Calculations on Pb$_{4}$Nb$_{2}$O$_{9}$ (lead niobium oxide) (#164) with RPBE (remark: doubtful: it includes the strain energy of another functional's geometry) yield a heat of formation of -1.7 eV per atom.

Calculations on PdNiCu2Sn4 (P-3m1) (on the lattice of PdNiAu2Sn4) with PBE yield a calculated energy gap of 0.0 eV.

Calculations on MgZnO$_{2}$ (magnesium zinc oxide) (#8) (under uniaxial strain of -1.2% in the [010] direction) with r2SCAN yield a cell volume per atom of 12 Å³/atom.

With SevenNet-0 (machine-learned potential), we obtain for SnZnO$_{2}$ (tin zinc oxide) (#166) (remark: doubtful: it includes the strain energy of another functional's geometry) a heat of formation of -1.2 eV per atom.

With revPBE, we obtain for cubic STO (remark: doubtful) a directional harmonic mean hole mass ⟨1/m$_{h}$*⟩⁻¹ of 1.220 m₀.

Calculations on W4Te7S (Cm) with HSE06@PBE yield a calculated energy gap of 1.0 eV.

With r2SCAN+D3(BJ)-ATM, we obtain for La$_{2}$YAl$_{3}$O$_{9}$ (lanthanum yttrium aluminum oxide) (#164) (under uniaxial strain of -0.8% in the [11$\bar{2}$0] direction) a cell volume per atom of 10 Å³/atom.

With HSE06@PBE, we obtain for Ru$_{2}$GeSi (#4) (+0.5% (001) biaxial strain) (remark: doubtful: the step to a band edge, which was taken from another method's bands, may not hold here) a calculated minimum direct band gap of 0.329 eV. As measured, unstrained RuSi0.5Ge0.5 (alloy, P213) has a band gap of 0.2 eV (electrical transport).